Computed values

DFT-r2SCAN gives Ni₂AuSn in No. 38 a volume of 14.8 Å³/atom.
DFT-PBEsol predicts that AgCuZn4 in C2/m has a volume of 13.8 Å³/atom.
MEAM (force field) predicts that MnFe6 in C2/m (+2% uniaxial strain along [010]) (remark: not the ground state) has a volume of 11.9 Å³/atom.
In experiments on C17H22O5S (P1) at ambient pressure, the volume is 9.11 Å³/atom (100 K, diffraction). rVV10 gives C₁₇H₂₂O₅S in No. 1 (at 6 GPa) a volume of 7.2 Å³/atom.
DFT-HSE06 predicts that Ca2ScO3F in P4/nmm has a volume of 13.9 Å³/atom.
DFT-r2SCAN predicts that MnFe₆Co in No. 25 has a volume of 11.9 Å³/atom.
r2SCAN+D3(BJ) predicts that TiSnPtSe₆ in No. 146 has a volume of 23.7 Å³/atom.
DFT-r2SCAN gives Mn₂ZnGa in No. 123 a volume of 13.8 Å³/atom.
DFT-r2SCAN predicts that PaAsTe in No. 129 has a volume of 25.8 Å³/atom.
DFT-HSE06 gives Pb₂SnSTe₂ in No. 139 a volume of 31.5 Å³/atom.
As measured, C22H4F8O2 (P-1) at ambient pressure has a volume of 11.08 Å³/atom (296 K, diffraction). PET-MAD-S 1.6+D3(BJ) (machine-learned potential) predicts that C22H4F8O2 in P-1 (at 6 GPa) has a volume of 8.7 Å³/atom.
SevenNet-0 (machine-learned potential) predicts that ordered Mg₀.₇₅Hg₀.₂₅S₀.₅Se₀.₅ in No. 160 has a volume of 26.0 Å³/atom.
DFT-r2SCAN gives Pd₂CrTe₄ in No. 12 (spins parallel) a volume of 23.6 Å³/atom.
rVV10 predicts that U₂NBiSe₂ in No. 115 has a volume of 23.2 Å³/atom.
Measurements on unstrained La2Cu2O5 (Pbam) find a volume of 12.53 Å³/atom (diffraction). DFT-r2SCAN gives La₂Cu₂O₅ in No. 55 (-2.4% biaxial strain in the (001) plane) a volume of 12.0 Å³/atom.
In experiments on C2H6Zn (P21/c), the volume is 10.61 Å³/atom (150 K, diffraction). HSE06+D3 predicts that C₂H₆Zn in No. 14 has a volume of 9.9 Å³/atom.
As measured, unstrained AgAlS2 (P3m1) has a volume of 18.14 Å³/atom (diffraction). DFT-HSE06 predicts that AgAlS₂ (silver aluminium sulfide) in No. 156 (+1% uniaxial strain along [11-20]) has a volume of 18.4 Å³/atom.
DFT-PBEsol predicts that BaBF₅ in No. 31 (+1.5% biaxial strain in the (001) plane) has a volume of 13.8 Å³/atom.
rev-vdW-DF2 predicts that BaSrHfS₄ in No. 107 has a volume of 26.7 Å³/atom.
DFT-PBEsol gives Cs2Na2Mg4Sb3As in I4mm a volume of 32.1 Å³/atom.
DFT-PBEsol gives Bi₁₂HfO₂₀ in No. 197 (+1.2% biaxial strain in the (001) plane) a volume of 16.3 Å³/atom.
Experimentally, Cr5B3 (I4/mcm) at ambient pressure has a volume of 9.91 Å³/atom (diffraction). DFT-r2SCAN predicts that Cr₅B₃ in No. 140 (at 6 GPa) has a volume of 8.9 Å³/atom.
MACE-MPA-0 (machine-learned potential) gives MnPd₆In in No. 107 a volume of 15.9 Å³/atom.
DFT-r2SCAN predicts that Yb₂AgAuIn₄ in No. 38 (-3% uniaxial strain along [010]) has a volume of 23.2 Å³/atom.